DFT-r2SCAN gives delafossite AgN2Ta (biaxial ε_∥ = +1%, (0001) plane) a lattice constant a of 3.174 Å, a lattice constant c of 18.82 Å, a density of 9.616 g/cm³, a mean distance to the nearest neighbour of 2.099 Å, a shortest distance from Ag to its first shell of neighbours of 2.097 Å and a longest distance from Ag to its first shell of neighbours of 2.097 Å. Experimentally, unstrained AgN2Ta (R-3m) has a = 3.141, c = 18.81 Å (powder).

PBE+U predicts that CdTe2Zn (space group P3m1) has a calculated smallest direct gap of 0.686 eV.

DFT-PBE gives O2Sn (space group I4/m) (uniaxial [001] strain of -1.6%) a volume of 15.7 Å³ per atom. Measurements on unstrained O2Sn (P42/mnm) find a volume of 11.91 Å³/atom (diffraction).

PBE+D3(BJ) gives HfTe2 (space group P-3m1) (pressurized to 6 GPa) a lattice constant a of 3.722 Å, a lattice constant c of 6.288 Å, a density of 9.546 g/cm³, a mean distance to the nearest neighbour of 2.818 Å, a shortest distance from Hf to its first shell of neighbours of 2.818 Å and a longest distance from Hf to its first shell of neighbours of 2.818 Å. Measurements on HfTe2 (octahedral coordination, P-3m1) at ambient pressure find a = 3.949, c = 6.651 Å.